First-principles data

Compound  Symmetry  Case  measured  Theory  Remark  Result
Al₂In₂PAs₃  Pmm2, #25  -  -  PET-OMAD-S (machine-learned potential)  -  enthalpy of formation -0.3 eV atom⁻¹
Ga₂TeSe  P3m1, #156  -  -  PBE+D3  -  mean atomic volume 28 Å^3/atom
Hf₂SnS₆  -  neutral tin-on-sulfur antisite defect (next to 2 Hf and 1 Sn) in a sheet, 27-atom cell  -  HSE06  -  calculated widest band gap in the vicinity of the Fermi level 0.971 eV
Sb₂SeTe₂  R3m, #160  -  -  PBE+D3(BJ)  -  enthalpy of formation -0.2 eV atom⁻¹
SnTi₂S₆  P3̄m1, #164  bismuth dopant on a sulfur site (site 1 of 3), 16.7% Bi  -  PBE+D3(BJ)  -  lattice parameter a 3.489 Å; c 17.93 Å; average distance from the impurity site to the 3 nearest atoms 3.041 Å; volume change per atom 6.329 %
Ta₂NbCo₈Al  C2/m, #12  -  -  r2SCAN  doubtful: it includes the strain energy of another functional's geometry  mixing energy relative to Ta₃Co₈Al and Nb₃Co₈Al in the C2/m structure 0.543 meV atom⁻¹
zirconium orthosilicate (ZrSiO₄)  Imm2, #44  neutral missing oxygen atom (site 2 of 4), 36-atom cell  undoped ZrSiO4 (amorphous): band gap 6.0 eV  r²SCANh  -  calculated widest band gap in the vicinity of the Fermi level 5.449 eV; calculated E_gap (HOMO-LUMO) 5.449 eV
In3Al2AsP4  Cm  -  -  SevenNet-0 (machine-learned potential)  -  mean atomic volume 24 Å^3/atom
PbFBr  P4/nmm  Cl substituting for Br, 1 in 8  -  vdW-DF  doubtful: it includes the strain energy of another functional's geometry  substitution energy E_sub -0.3 eV
ferroelectric lithium tantalate  -  (112̄0) surface, 10.3 Å film  -  PBE  doubtful: it includes the strain energy of another functional's geometry  specific surface energy 1.2 J/m²
CdSnHg₂Te₂S₂  P4/mmm, #123  -  -  PBEsol  -  mean atomic volume 25 Å^3/atom
LiMgF₃  Cmcm, #63  -  -  PBEsol+D3(BJ)  -  hole conductivity effective mass (directional harmonic mean) 2.136 m_e
tungsten diselenide (WSe₂)  -  2D form  -  HSE06+D3(BJ)-ATM  -  ionization potential (IP) 5.5 eV
In₅GaAs₆  Cm, #8  -  -  r2SCAN  -  mean atomic volume 28 Å^3/atom
3C-aluminum nitride  -  -  AlN (P63mc): volume 10.43 Å³/atom (diffraction)  WC  -  mean atomic volume 11 Å^3/atom
Hf₅ZrGa₂N₂  Cm, #8  -  -  PBE  -  mean atomic volume 17 Å^3/atom